Calculated properties

## MgCu2-type LaAl<sub>2</sub>
PBEsol results
bulk elastic modulus: 72 GPa
experimental value: bulk modulus = 69 GPa

## Li<sub>2</sub>S (P6<sub>3</sub>/mmc)
SevenNet-l3i5 (machine-learned potential) results
bulk elastic modulus: 41 GPa
experimental value: Li2S (Fm-3m): bulk modulus = 41 GPa

## SnSiO<sub>4</sub> (P2)
MACE-MPA-0 (machine-learned potential) results
bulk elastic modulus: 35 GPa

## double perovskite Ba<sub>2</sub>YTaO<sub>6</sub> (Fm-3m)
PBEsol results
bulk elastic modulus: 151 GPa
experimental value: bulk modulus = 157 GPa (powder, synchrotron X-ray diffraction in a diamond anvil cell)